DFT results

Calculations on Ca2PtH4 (I4/mmm) with LAK yield a volume of 13 Å³/atom.
With r2SCAN, we obtain for tetragonal LaPtNAs (P4/nmm) a volume of 18 Å³/atom.
Calculations on trigonal RbK3Na2As2 (P3m1) (-1% [11-20] uniaxial strain) with N12-SX yield a volume of 32 Å³/atom.
Calculations on tetragonal LaCuAl3 (I4mm) with optB88-vdW yield a volume of 20 Å³/atom.
With r2SCAN, we obtain for orthorhombic CoVO3 (Cmcm) a volume of 14 Å³/atom.
With r2SCAN, we obtain for orthorhombic YCoSn2 (Cmcm) a volume of 21 Å³/atom.
With PBEsol, we obtain for monoclinic ordered Cd0.75Zn0.25Te (Cm) a volume of 33 Å³/atom.
With Hartree-Fock, we obtain for trigonal ordered Rb0.5K2.5P (P3m1) (+1.5% (0001) biaxial strain) a volume of 41 Å³/atom.
Calculations on trigonal Rb6OTe2 (P-3m1) with PBEsol yield a volume of 36 Å³/atom.
Calculations on monoclinic Ba2HgO2Cl2 (C2/m) with r2SCAN yield a volume of 25 Å³/atom.
Calculations on monoclinic SrZrSi2O7 (C2) (-1% (001) biaxial strain) with PBEsol yield a volume of 13 Å³/atom. Experiment gives unstrained SrZrSi2O7 (P21/c) a volume of 13.28 Å³/atom (295 K, diffraction).
With PBEsol, we obtain for tetragonal Al2SnSe (I-42d) (+3% (110) biaxial strain) a volume of 28 Å³/atom.
With SG4, we obtain for stannite-type CZGSe a volume of 21 Å³/atom. When it is measured, the volume is 21.73 Å³/atom (diffraction).
With LDA, we obtain for trigonal Mo3S3Se2Te (P3m1) a volume of 19 Å³/atom.
Calculations on monoclinic NaAgAu2Se2 (C2/m) with r2SCAN yield a volume of 27 Å³/atom.
Calculations on tetragonal CdAs2 (cadmium diarsenide) (I4122) with PET-OMat-S (machine-learned potential) yield a volume of 27 Å³/atom.
With r2SCAN+D3(BJ)-ATM, we obtain for tetragonal K2MgSnS4 (I-42m) a volume of 24 Å³/atom.
With AM05, we obtain for tetragonal CuNiSn4 (P4/mmm) a volume of 21 Å³/atom.
Calculations on tetragonal SbB3N4 (P-4m2) with mBEEF yield a volume of 8 Å³/atom.
Calculations on Sn5Si2C (P3m1) with LDA yield a volume of 25 Å³/atom.
With HSEsol, we obtain for tetragonal HfPt2Ag (I4/mmm) a volume of 16 Å³/atom.
Calculations on orthorhombic SnSi3CGe3 (Pmm2) with GFN1-xTB (tight binding) yield a volume of 21 Å³/atom.
Calculations on indium(III) antimonide-I (+3.6% [110] uniaxial strain) with GAM yield a volume of 39 Å³/atom. As measured, unstrained InSb (F-43m) has a volume of 34.12 Å³/atom (diffraction).
With SCAN+rVV10, we obtain for BaPdO3 (P6322) a volume of 17 Å³/atom.